With GGA-PBEsol, we obtain for a neutral Hf-on-Ti antisite (Hf(Ti)) in Zn3Ti2Hf in P4/mmm, No. 123 (24-atom cell, from the pure elements) a formation enthalpy of 0.07 eV. With GGA-PBEsol, we obtain for the WHfS4(100) surface in P21, No. 4 (16.9 Å film) an electron work function of 4.88 eV. With LDA (VWN), we obtain for CuAl2-type Sn2Fe (remark: not the ground state) a N(E) within ~0.4 eV of E_F of 0.725 states/eV per atom, a spin polarization P close to the Fermi level of -31.53 % and a max. atomic spin moment m_s of 1.743 μ_B. In experiments on it, the ordered moment is 1.7 μB (for Fe, 5 K, magnetic structure in MAGNDATA). Calculations on the SnZnY2(010) surface in P21/m, No. 11 (8.4 Å film) with HSE yield an electron work function of 3.20 eV. Calculations on ordered Sn0.125Ge0.875 in P-4m2, No. 115 with WC yield a computed highest occupied to lowest unoccupied eigenvalue gap of 0.000 eV. Calculations on the InCu2Zr(110) surface in Fm-3m, No. 225 (9.0 Å film) with SG4 yield a N(E) within ~0.2 eV of E_F of 0.507 states/eV per atom. Calculations on Pt substituting for Sn in Sn6SiO8 in I-4m2 (1 in 12) with DFT-LDA (remark: doubtful: it includes the strain energy of another functional's geometry) yield a ΔE_sub of 3.83 eV. Calculations on Rh2UGe2 in P4/nmm, No. 129 with GGA-PBEsol (remark: not the ground state) yield a total magnetic moment per atom of 0.39 μ_B/atom. With MACE-MPA-0 (machine-learned potential), we obtain for a substitutional Zr impurity at the Sb site (Zr(Sb)) in famatinite Cu3SbS4 in I-42m, No. 121 (1 in 4) a ΔE_sub of -3.62 eV. With HSE, we obtain for neutral H at an interstitial site (H(i)) in Hf2N in Pnnm, No. 58 (24-atom cell, N-rich) (remark: doubtful: it includes the strain energy of another functional's geometry) a formation enthalpy of -0.51 eV. With GGA-PBEsol, we obtain for a substitutional Zn impurity at the Mg site (Zn(Mg)) (13-fold site) in AgRhMg6 in C2/m, No. 12 (1 in 24) a N(E) within ~0.4 eV of E_F of 0.341 states/eV per atom. Calculations on a substitutional Cu impurity at the Pd site (Cu(Pd)) in PdYMg2 in Cmcm, No. 63 (1 in 6) with HSE yield a ΔE_sub of 1.67 eV.